Benchmark for TiS (R-3m)

Lattice constant a. Calculations give 3.446 Å with PBE and 3.393 Å with PBEsol. Measurements give 3.42 Å (TiS (R9,9) type).

Volume. Calculations give 15.27 Å³/atom with PET-OMat-S (machine-learned potential), 15.24 Å³/atom with PBE and 14.64 Å³/atom with PBEsol. In the lab it is 14.86 Å³/atom (diffraction).

Lattice constant c. Calculations give 26.67 Å with PBE and 26.44 Å with PBEsol. Measurements give 26.4 Å (high-temperature form, NiAs superlattice) and 26.5 Å (TiS (R9,9) type).